First-principles data

Calculations on the (111) vacancy-ordered double perovskite rubidium hexabromostannate surface (film thickness 12.7 Å) with DFT (PBEsol) yield a computed E$_{g}$ of 1.44 eV.
Calculations on the (010) Be3ZnSTeSe2 surface (Cm, no. 8) (film 15.2 angstroms in thickness) with HSE06@PBE yield a computed E$_{g}$ of 2.52 eV.
With DFT (PBEsol), we obtain for Sc2O3 (P-3m1) a computed E$_{g}$ of 3.44 eV. Experiment gives Sc2O3 (Ia-3) a band gap of 5.7 eV.
Calculations on Li16Nb2P8O (R-3) with HSE06@PBE yield a computed E$_{g}$ of 2.50 eV.
With rev-vdW-DF2, we obtain for Zn$_{3}$SO$_{2}$ (Cmc2$_{1}$, no. 36) a computed E$_{g}$ of 1.30 eV.
With HSE06@PBE, we obtain for the (11-20) surface of MgCdSSe (P3m1) (4.2 Å film) a computed E$_{g}$ of 3.72 eV.
With DFT (PBE), we obtain for alpha-quartz silica (P3$_{2}$21, no. 154) a computed E$_{g}$ of 5.61 eV. In the lab, it shows a band gap of 8.9 eV (α-quartz).
Calculations on BiSb3Se2Te4 (Cm) with HSE06 hybrid DFT (remark: doubtful: the gap is so narrow that the bands may be crossed or inverted) yield a computed E$_{g}$ of 0.03 eV.
Calculations on Cd$_{2}$SeTe (P3m1, no. 156) with LAK yield a computed E$_{g}$ of 0.84 eV.
With optB88-vdW, we obtain for the (001) MnP-type nickel monosilicide surface (Pnma, no. 62) (film thickness 8.3 Å) a computed E$_{g}$ of 0.00 eV. Experimentally, bulk NiSi (Pnma) has a band gap of 0 eV (a metal, no gap).
Calculations on tungsten molybdenum telluride (WMo$_{3}$Te$_{8}$) (Pmm2, no. 25) with PW91 yield a computed E$_{g}$ of 0.75 eV.
With r2SCAN meta-GGA, we obtain for the (11$\bar{2}$0) PbSiGe$_{2}$ surface (P3m1, no. 156) (film thickness 8.3 Å) a computed E$_{g}$ of 0.35 eV.
Calculations on Al2AsP (P-4m2) with DFT (PBE) yield a computed E$_{g}$ of 1.27 eV.
With DFT (PBEsol), we obtain for the (010) facet of barium silver titanium selenide (BaAg$_{2}$TiSe$_{4}$) (I222, no. 23) (film thickness 11.2 Å) a computed E$_{g}$ of 0.68 eV.
Calculations on a (11-20) film of Li (about 8 Å thick, with Ag for the outermost Li) with DFT-LDA yield a computed E$_{g}$ of 0.00 eV.
With DFT (PBE), we obtain for the (110) L10 GaTi surface (P4/mmm, no. 123) (film thickness 21.6 Å) a computed E$_{g}$ of 0.00 eV.
Calculations on a (001) slab of lead (thickness of about 7 Å, with substitution of the outermost Pb by Sb) with DFT (PBEsol) yield a computed E$_{g}$ of 0.00 eV.
With HSE06@PBE, we obtain for the (001) sodium thioantimonate surface (I$\bar{4}$3m, no. 217) (film thickness 7.1 Å) a computed E$_{g}$ of 3.31 eV.
With DFT (PBEsol), we obtain for hafnium titanate (C2/m, no. 12) a computed E$_{g}$ of 2.78 eV. In experiments on HfTiO4 (orthorhombic, Pbcn), the optical gap is 3.42 eV (film, annealed, indirect allowed transition, XPS Hf:Ti 0.38:0.62, optical absorption).
Calculations on TlInV2O6 (R3) with DFT (PBE) yield a computed E$_{g}$ of 2.04 eV.
Calculations on the Ag-Cu-Cd compound AgCuCd (Imma, no. 74) with DFT (PBE) yield a computed E$_{g}$ of 0.00 eV.
With DFT (PBE), we obtain for PZT 50/50 (Imm2, no. 44) a computed E$_{g}$ of 2.48 eV.
Calculations on the (010) facet of Rh-Cu-Al compound Rh$_{2}$Cu$_{3}$Al$_{5}$ (Cm, no. 8) (film thickness 6.1 Å) with r2SCAN meta-GGA yield a computed E$_{g}$ of 0.00 eV.
Calculations on the (010) surface of Cu2Al3 (C2/m) (13.1 Å film) with DFT (PBEsol) yield a computed E$_{g}$ of 0.00 eV.